First-principles data

Experiment gives BN (phase not stated) a band gap of 6.0 eV. GGA-PBE predicts that BN (space group P63/mmc) has a calculated energy gap of 1.56 eV. Vashishta (force field) gives α-quartz SiO₂ (space group P3₂21, trigonal) (+1.6% biaxial strain in the (0001) plane, other dimensions held) a strain energy of 1.726 meV per atom and an average in-plane stress (tensile positive) of 1.325 GPa. SCAN predicts that Ti3AgS3 (space group P63/mmc) has a mean density of states in a window of roughly ±0.4 eV centred on E_F of 0.830 states/eV per atom. PET-OMAD-S (machine-learned potential) gives NiAs-type PtSn (space group P6₃/mmc, hexagonal) (remark: without LO-TO splitting) a highest optical phonon frequency at Γ of 187 cm^-1. rSCAN predicts that PdCo₃ (space group R-3m, rhombohedral) (-0.75% biaxial strain in the (0001) plane) has a magnetic moment of 1.50 μB per atom. GGA-PBE predicts that Pt₂PdRuGe₂Si₂ (space group Pm, monoclinic) (remark: doubtful: it includes the strain energy of another functional's geometry) has a formation energy from the elements of -0.52 eV atom⁻¹. DFT-LDA gives LiAlPtSn (space group F-43m, cubic) (on the lattice of LiMgPtSn) a mean density of states in a window of roughly ±0.2 eV centred on E_F of 0.249 states/eV per atom, a Fermi-surface average of v_F of 7.102 10⁵ m/s, a Hill-averaged shear modulus G_H of 17.38 GPa, an aggregate Young's modulus Y (VRH) of 49.24 GPa, an elastic modulus C11 of 112.4 GPa and an elastic modulus C12 of 92.02 GPa. Experimentally, ZnS (P63mc) has a volume of 19.81 Å³/atom (4-layer polytype, diffraction). SevenNet-l3i5+D3(BJ) (machine-learned potential) predicts that 4H-ZnS (space group P63mc) has a volume of 19.5 Å³ per atom. MACE-MPA-0 (machine-learned potential) gives Co₂NiCu₂ (space group R3m, rhombohedral) (-0.5% biaxial strain in the (0001) plane) a volume of 11.3 Å³ per atom. MACE-MPA-0+D3(BJ) (machine-learned potential) gives Ba2TiPbO6 (space group Fm-3m) a volume of 14.3 Å³ per atom. PET-OMat-S (machine-learned potential) predicts that SnSiC₂ (space group P3m1, trigonal) (P3m1 order with 12% unlike pairs) has an energy relative to the ordered P63mc structure of 21.94 meV per atom. When unstrained CaSe (NaCl type, Fm-3m) is measured, the band gap is 3.85 eV (single crystal, 2 K, indirect, X conduction band to Γ valence band). GLLB-SC predicts that CaSe (space group Fm-3m, cubic) (on the lattice of CaS) has a calculated energy gap of 3.57 eV. GGA-PBEsol predicts that C15 SrRh₂ has a volume of 18.5 Å³ per atom. GGA-PBEsol predicts that a freestanding sheet of TiSe₂ has a mean density of states in a window of roughly ±0.2 eV centred on E_F of 0.309 states/eV per atom and an average in-plane Young's modulus of the sheet of 61.25 N/m. r2SCAN meta-GGA gives SnPbSe₂ (space group R-3m, rhombohedral) (remark: without LO-TO splitting) a highest optical phonon frequency at Γ of 142 cm^-1. PET-OMAD-S (machine-learned potential) predicts that CdAs2 (space group I4122) (+2% biaxial strain in the (001) plane) has a strain energy of 3.104 meV per atom and an average in-plane stress (tensile positive) of 0.995 GPa. DFT-LDA predicts that CsPbClBr₂ (space group P4/mmm, tetragonal) has an average electron effective mass of 0.17 m_0. DFT-LDA predicts that In4As3N (space group P-43m) (remark: doubtful: differences from other cells or methods may come from unequal k-meshes, smearings or other settings) has a B_0 of 72 GPa. r2SCAN meta-GGA predicts that Si5Ge7N16 (space group P1) (remark: doubtful) has a directional harmonic mean hole mass ⟨1/m_h*⟩⁻¹ of 1.442 m_0. GGA-PBE gives WTi3Se3Te5 (space group P3m1) (on the lattice of WMo3Se3Te5) a calculated energy gap of 0.00 eV. revTPSS predicts that PtCu₆ (space group R-3m, rhombohedral) has a mean density of states in a window of roughly ±0.2 eV centred on E_F of 0.329 states/eV per atom. PET-OMat-S (machine-learned potential) predicts that PtSi (space group F-43m, cubic) has a relative energy vs. the Pnma polymorph of 248.7 meV per atom. GGA-PBEsol gives brownmillerite Sr₂In₂O₅ a calculated min. direct gap of 0.968 eV. PET-MAD-S 1.6 (machine-learned potential) predicts that HfZrN2 (space group P-6m2) (+3.6% uniaxial strain along [0001]) has a lowest optical phonon frequency at Γ (imaginary shown as negative) of 147.2 cm^-1.